Computed values

crystal  space group  case  functional  remark  result  measured
cotunnite-type lead dibromide  -  -  PBEsol  -  E$_f$ -0.88 eV per atom  formation enthalpy = -277.6 kJ/mol (298 K)
cooperite (platinum monosulfide)  -  -  rVV10  -  length of lattice vector a 3.541 Å; lattice constant c 6.217 Å  a = 3.47, c = 6.1 Å (cooperite)
RuIn$_3$  P4$_2$/mnm  structure relaxed at the r²SCAN level  HSE06 with spin-orbit coupling  -  calculated minimum vertical gap between the valence and conduction bands 1.08 eV  -
Ba$_6$SbB$_3$S$_{12}$  P2$_1$/c  -  PBE+D3  -  average volume per atom 24.9 Å³/atom  volume = 25.59 Å³/atom (293 K, diffraction)
γ-TiAl  P4/mmm  -  vdW-DF3-opt2  -  single-crystal elastic constant C33 174 GPa; single-crystal elastic constant C44 115 GPa; single-crystal elastic constant C66 40.8 GPa  -
Ba2ZnWO6  Fm-3m  -  RPBE  of the electrons alone, at long wavelengths  refractive index (RI) 2.20; birefringence δ 0.000  -
rock salt barium selenide  Fm$\bar{3}$m  -  revPBE  -  bulk modulus 33 GPa  bulk modulus = 39.6 GPa (298 K, isothermal)
NaV$_2$O$_4$  C2/c  -  HSE06+D3  -  length of lattice vector a 11.496 Å; lattice parameter b 5.754 Å; lattice constant c 4.991 Å; crystallographic angle β 107.96 °  -